First-principles data

CrTi2MoN4 (space group P3m1), (11-20) surface, 4.2 Å film by HISS → calculated band gap 0.0 eV
Sr₂SnO₄ (space group Pbam), Ge-on-Sn substitution (Ge_Sn), substituted fraction x = 1/4 by HSE06 hybrid DFT → calculated widest gap near the Fermi level 3.954 eV, calculated gap between filled and empty levels 3.954 eV [measured: undoped Sr2SnO4 (Cmce): optical gap 4.6 eV (roughly, at an unstated temperature, by optical absorption)]
Ti₅Sn₃ (space group P6₃/mcm), Cd-on-Sn substitution (Cd_Sn), substituted fraction x = 1/12 by r2SCAN meta-GGA → density of states within about 0.4 eV of the Fermi level 0.838 states/eV per atom
GaAlS₂Se (space group Cm), neutral Ga-on-Al antisite defect (Ga_Al), supercell of 30 atoms by PBE0 → calculated widest gap near the Fermi level 3.516 eV, calculated gap between filled and empty levels 3.516 eV